Simulation summary

According to r²SCAN, substitutional Sn on the Cu site (SnCu) in wurtz-stannite HgCu$_2$SiS$_4$ (1 in every 8 substituted) has a lattice parameter a of 7.740 angstrom, a unit cell dimension b of 6.588 angstrom, a unit cell dimension c of 6.317 angstrom, a mean distance between the dopant and its 4 nearest neighbours of 2.724 angstrom and a ΔV/V (per-atom volumes) of 4.720 %. According to r²SCAN, AlSc$_4$Y$_3$N$_8$ in P2 has a lattice parameter a of 5.674 angstrom, a unit cell dimension b of 6.523 angstrom and a unit cell dimension c of 5.681 angstrom. According to GGA-PBEsol, Zn$_2$SnRb$_2$Te$_4$ in P$\bar{1}$ has a lattice parameter a of 4.443 angstrom, a unit cell dimension b of 8.542 angstrom and a unit cell dimension c of 8.610 angstrom. At the r²SCAN level, substitutional S on the O site (SO) (site 1 of 2) in Sr$_5$BaO$_6$ in C2/m (1 in every 18 substituted) shows a lattice parameter a of 6.499 angstrom, a unit cell dimension b of 11.22 angstrom, a unit cell dimension c of 6.488 angstrom, a mean distance between the dopant and its 6 nearest neighbours of 2.820 angstrom and a ΔV/V (per-atom volumes) of 3.474 %. At the r²SCAN level, PtPd8 in I4/mmm shows a lattice parameter a of 8.289 angstrom, a unit cell dimension c of 3.917 angstrom, a theoretical density of 12.92 g/cc, a mean NN distance of 2.761 angstrom and a separation of the closest pair of atoms of 2.760 angstrom. According to GGA-PBEsol, Bi substituting for Sb in NiSnSb in R-3m (1 in 8) has a lattice parameter a of 4.474 angstrom, a unit cell dimension c of 21.39 angstrom, a mean distance between the dopant and its 4 nearest neighbours of 2.785 angstrom and a ΔV/V (per-atom volumes) of 0.865 %. According to r²SCAN+D3(BJ), SnW$_3$S$_4$Se$_4$ in Pm has a lattice parameter a of 5.969 angstrom, a unit cell dimension b of 3.303 angstrom and a unit cell dimension c of 12.61 angstrom. According to r²SCAN, Cl substituting for Br (site 2 of 2) in Cs5HBr4 in Fmmm (1 in 12) has a lattice parameter a of 7.247 angstrom, a unit cell dimension b of 7.226 angstrom, a unit cell dimension c of 35.66 angstrom and a ΔV/V (per-atom volumes) of -0.473 %. At the r²SCAN level, substitutional O on the N site (ON) (next to 2 Ga and 2 In) in ordered In$_{0.25}$Ga$_{0.75}$N in Pmm2 (1 in every 16 substituted) shows a lattice parameter a of 3.256 angstrom, a unit cell dimension b of 6.582 angstrom, a unit cell dimension c of 4.642 angstrom, a mean distance between the dopant and its 4 nearest neighbours of 2.103 angstrom and a ΔV/V (per-atom volumes) of 0.877 %. According to r²SCAN, substitutional Cl on the O site (ClO) (site 1 of 2) in Ti$_2$TaO$_6$ in P4$_2$/mnm (1 in every 24 substituted) has a lattice parameter a of 4.733 angstrom, a unit cell dimension c of 9.091 angstrom, a mean distance between the dopant and its 3 nearest neighbours of 2.374 angstrom and a ΔV/V (per-atom volumes) of 2.978 %. According to HSE06+D3, Bi$_2$ScSbTe$_6$ in Pm has a lattice parameter a of 7.451 angstrom, a unit cell dimension b of 4.268 angstrom, a unit cell dimension c of 10.71 angstrom, a theoretical density of 6.775 g/cc, a mean NN distance of 2.952 angstrom and a β angle of the conventional unit cell of 103.5 deg. According to HSE06+D3, AlBr$_3$ (aluminium bromide) in C2/m has a lattice parameter a of 6.351 angstrom, a unit cell dimension b of 11.00 angstrom, a unit cell dimension c of 6.757 angstrom, a theoretical density of 3.938 g/cc, a mean NN distance of 2.495 angstrom and an Al–neighbour distance averaged over the 6 closest atoms of 2.495 angstrom. Measurements on AlBr3 (P21/c) find a density of 3.21 g/cm³ (298 K). At the r²SCAN level, PbPd$_3$Mg$_2$ in C2/m shows a lattice parameter a of 7.945 angstrom, a unit cell dimension b of 4.569 angstrom, a unit cell dimension c of 5.641 angstrom, a theoretical density of 9.328 g/cc, a mean NN distance of 2.731 angstrom and a Pb–neighbour distance averaged over the 8 closest atoms of 2.837 angstrom. At the r²SCAN level, substitutional Au on the Pd site (AuPd) in PdPtTi$_2$ in Cmmm (1 in every 8 substituted) shows a lattice parameter a of 5.631 angstrom, a unit cell dimension b of 7.736 angstrom, a unit cell dimension c of 2.817 angstrom, a mean distance between the dopant and its 12 nearest neighbours of 2.809 angstrom and a ΔV/V (per-atom volumes) of 0.445 %. At the r²SCAN level, Ga$_2$PdRu in Cmmm shows a lattice parameter a of 4.325 angstrom, a unit cell dimension b of 4.326 angstrom, a unit cell dimension c of 5.970 angstrom, a theoretical density of 10.31 g/cc, a mean NN distance of 2.604 angstrom and a Ga–neighbour distance averaged over the 14 closest atoms of 2.802 angstrom. At the HSE level, Ta$_3$O$_7$F in Cmmm shows a lattice parameter a of 6.435 angstrom, a unit cell dimension b of 10.71 angstrom and a unit cell dimension c of 3.834 angstrom. When it is measured, a = 6.478, b = 10.496, c = 3.907 Å (on the paper's own axes). At the r²SCAN+D3(BJ) level, C substituting for In (site 2 of 2) in In2Te5 in P1 (1 in 8) shows a lattice parameter a of 4.332 angstrom, a unit cell dimension b of 8.526 angstrom, a unit cell dimension c of 13.61 angstrom, a mean distance between the dopant and its 4 nearest neighbours of 2.281 angstrom and a ΔV/V (per-atom volumes) of -1.510 %. At the r²SCAN+D3(BJ) level, substitutional N on the Se site (NSe) (site 1 of 2) in NbSe$_2$ (niobium(IV) selenide) in P6$_3$/mmc (dopant: N, 12.5%) shows a lattice parameter a of 3.417 angstrom, a unit cell dimension c of 24.46 angstrom, a mean distance between the dopant and its 3 nearest neighbours of 2.069 angstrom and a ΔV/V (per-atom volumes) of -5.217 %. At the r²SCAN level, Co substituting for Ga in wurtzite GaN in P63mc (1 in 18) shows a lattice parameter a of 3.183 angstrom, a unit cell dimension c of 5.182 angstrom, a mean distance between the dopant and its 4 nearest neighbours of 1.948 angstrom and a ΔV/V (per-atom volumes) of -0.042 %. According to r²SCAN, GaAgPt$_2$ in P4/mmm has a lattice parameter a of 2.896 angstrom and a unit cell dimension c of 7.341 angstrom. At the HSE level, P substituting for O (3-fold site) in Zr3GeO8 in Fmm2 (1 in 16) shows a lattice parameter a of 5.110 angstrom, a unit cell dimension c of 11.12 angstrom, a mean distance between the dopant and its 3 nearest neighbours of 2.531 angstrom and a ΔV/V (per-atom volumes) of 9.090 %. At the GGA-PBEsol level, CoFe$_5$Mn$_2$ in I4mm shows a lattice parameter a of 3.926 angstrom, a unit cell dimension c of 11.20 angstrom, a theoretical density of 8.618 g/cc, a mean NN distance of 2.404 angstrom and a separation of the closest pair of atoms of 2.396 angstrom. According to r²SCAN, MnCrVSi in F$\bar{4}$3m (remark: doubtful) has a lattice parameter a of 5.730 angstrom, a theoretical density of 6.566 g/cc, a mean NN distance of 2.481 angstrom and a separation of the closest pair of atoms of 2.481 angstrom. According to r²SCAN, In substituting for Sn (site 2 of 3) in Sn3Ge12Si in P3m1 (1 in 9) has a lattice parameter a of 4.105 angstrom, a unit cell dimension c of 27.20 angstrom, a mean distance between the dopant and its 4 nearest neighbours of 2.592 angstrom and a ΔV/V (per-atom volumes) of -0.099 %.